Computed values

[r2SCAN meta-GGA] rutile TaO2 [P42/mnm]: bulk modulus K = 274 GPa
[r2SCAN meta-GGA] V-phase Sc₂AlSi₂(210): surface energy γ = 1.43 J/m^2
[r2SCAN meta-GGA] Mg₂Zn₂Ta₂O₉ [P-3c1]: shear modulus = 66 GPa, Young modulus = 177 GPa
[r²SCAN+rVV10] Au [P6₃/mmc]: formation energy = 0.11 eV per atom
[HSE06 hybrid DFT] PbHfO₃ [R-3]: computed direct band gap = 4.85 eV, computed E_gap with SO coupling = 3.94 eV, calculated density = 7.37 g/cm3, decomposition energy (negative if stable) = 35 meV per atom; vs observed: PbHfO3 (perovskite, Pbam): band gap = 3.4 eV (optical measurement)
[r2SCAN meta-GGA] Na₇O₃(OH) [R3m]: calculated density = 2.26 g/cm3, decomposition energy (negative if stable) = 42 meV per atom, E_coh per atom = 3.10 eV per atom
[r2SCAN meta-GGA] CaAcRu₂Ge₂(001) [Pmma]: surface energy γ = 0.38 J/m^2
[HSE06 hybrid DFT] TcB₃O₈ [P2₁]: computed E_g = 3.85 eV
[DFT (PBEsol)] AgAsSe2 [P-1]: calculated density = 5.94 g/cm3, decomposition energy (negative if stable) = 43 meV per atom
[r2SCAN meta-GGA] Ni₁₂Zn₃GaN₃ [R-3m]: bulk modulus K = 209 GPa
[r²SCAN+rVV10] Sn₂GeO₆ [P2₁/c]: formation energy = -1.89 eV per atom
[HSE06 hybrid DFT] MgNi₈Zn₁₁Ge₄ [Imm2]: computed E_g = 0.00 eV
[r2SCAN meta-GGA] Sc2SbTe [R-3m]: calculated density = 5.51 g/cm3, decomposition energy (negative if stable) = 34 meV per atom, E_coh per atom = 4.45 eV per atom, density of states at the Fermi energy = 0.53 per eV per atom
[r²SCANh] Ga₃₂BiAs₈P₂₃ [P-42m]: computed E_gap with SO coupling = 1.78 eV, calculated density = 4.63 g/cm3, decomposition energy (negative if stable) = 18 meV per atom
[r²SCAN+rVV10] Bi₆CuZr₆S₁₉Cl₅ [Pmn2₁]: bulk modulus K = 31 GPa
[HSEsol] Y2Ni2O7 [Fd-3m]: computed E_g = 1.93 eV
[r2SCAN meta-GGA] La₁₆Au₂₄Al₇I [Cm]: bulk modulus K = 77 GPa
[r2SCAN meta-GGA] TaNi₁₃Pd₂Al₄ [P4/m]: formation energy = -0.43 eV per atom
[r2SCAN meta-GGA] YB [Cmcm]: net magnetization = 0.00 μ_B/atom
[HSE06 hybrid DFT] Gd2VO2Se2 [R-3m]: computed E_g = 2.59 eV
[r2SCAN meta-GGA] LiPt₅Cu₃ [Pmmm]: calculated density = 15.83 g/cm3, decomposition energy (negative if stable) = 71 meV per atom, E_coh per atom = 4.86 eV per atom, density of states at the Fermi energy = 0.70 per eV per atom
[r2SCAN meta-GGA] Mg₃Ti₄Co₄Cu₃Sb₇(3-1-24) [R3], spin-unpolarized (remark: may be polar): surface energy γ = 1.43 J/m^2
[HSE06 hybrid DFT] AgScHfSe4 [Pm]: computed direct band gap = 1.29 eV, computed E_gap with SO coupling = 1.20 eV, calculated density = 5.84 g/cm3, decomposition energy (negative if stable) = 20 meV per atom
[r²SCAN+rVV10] TlBiMn₂O₆(0001) [R3]: surface energy γ = 0.35 J/m^2
[r2SCAN meta-GGA] Zr₃MnPd₁₂ [P4/mmm]: calculated density = 10.59 g/cm3, decomposition energy (negative if stable) = -3 meV per atom, E_coh per atom = 5.09 eV per atom, density of states at the Fermi energy = 0.18 per eV per atom
[HSE06, as a correction to r²SCAN+rVV10] HgInGaS₄(100) [I-4]: IP (HSE06, most stable facet) = 7.38 eV, E_vac − E_C (HSE06) = 4.93 eV
[r2SCAN meta-GGA] ZnRh2Se4 [Fd-3m]: bulk modulus K = 95 GPa
[r2SCAN meta-GGA] AcAl2 [Fd-3m], (211) surface: surface energy γ = 1.02 J/m^2
[HSE06 hybrid DFT] ScVO₄ [C2/m]: computed direct band gap = 4.40 eV; vs observed: ScVO4 (I41/amd): optical gap = 3.49 eV (77 K, lowest band of the luminescence excitation spectrum)
[DFT (PBEsol)] Pd9Zn9Si2 [P21/c]: net magnetization = 0.00 μ_B/atom
[r²SCAN+rVV10] SrY₄Ga₅ [Cmcm] (remark: the magnetic order is undecided): largest local moment = 0.10 μ_B, spontaneous magnetization = 0.03 T, Fermi-level spin polarization magnitude = 28 %
[r2SCAN meta-GGA] SrReO4 [Ama2]: formation energy = -2.34 eV per atom